First-principles data

Calculations on LaCuSb (space group P63/mmc) with hybrid DFT (HSE06) yield a V/N of 24.8 A^3/atom.

Calculations on intermetallic CaMg₅ZnCu (space group C2/c, no. 15) with MACE-MPA-0 (machine-learned potential) yield a vt (polycrystal) of 2.384 km s⁻¹ and a θD from the mean sound velocity of 280.8 K.

With DFT (PBEsol), we obtain for GaAlSTeSe (space group P1) (P1 order with 36% unlike pairs) a calculated Eg of 1.92 eV.

Calculations on hexagonal hafnium diboride with DFT (r2SCAN) (remark: doubtful: two programs disagree under PBEsol) yield an absorption index k at 589 nm of 3.015, a refractive index n (λ = 193 nm) of 1.995 and an absorption index k at 193 nm of 1.815.

Calculations on ordered AgIn₀.₅Ga₀.₅Te₂ (space group I4̄2m, no. 121) with DFT-LDA yield a calculated Eg of 0.00 eV. When AgIn0.5Ga0.5Te2 (alloy, I-42d) is measured, the band gap is 1.12 eV (film, 295 K, optical absorption edge).

Calculations on ordered CaSn₂Se₁.₅S₁.₅ (space group P2/m, no. 10) with DFT (PBEsol) yield an incompressibility of 57 GPa.

Calculations on C6H5IN2 (space group P-1) (at 4 GPa) with EV93 (remark: doubtful) yield a CBM effective mass of 1.62 m_0.

With PET-OMat-S (machine-learned potential), we obtain for MgPd2 (space group Pnma) a ΔHf of -0.60 eV atom⁻¹.

With DFT (r2SCAN), we obtain for GdHfN₂ (gadolinium hafnium nitride) (space group R3̄m, no. 166) an average DOS within approximately ±0.2 eV of the Fermi level of 0.241 states/eV per atom, a mean magnitude of the group velocity on the Fermi surface of 7.967 10⁵ m/s, a spin polarization P close to the Fermi level of -4.18 % and a largest local spin magnetic moment μ_spin of 6.788 μB.

With DFT (PBEsol), we obtain for Ba₂BiTaO₆ (barium bismuth tantalum oxide) (space group Pmm2, no. 25) (-2% axial strain in the [010] direction) (remark: doubtful) a harmonic mean of the directional hole effective masses of 1.086 m_0.

With WC, we obtain for a sheet of zinc iodide (ZnI₂) a harmonic mean of the directional hole effective masses of 0.455 m_0.

With PET-OMAD-S (machine-learned potential), we obtain for Pb₃Se₄ (lead selenide) (space group C2/m, no. 12) a ΔHf of -0.29 eV atom⁻¹.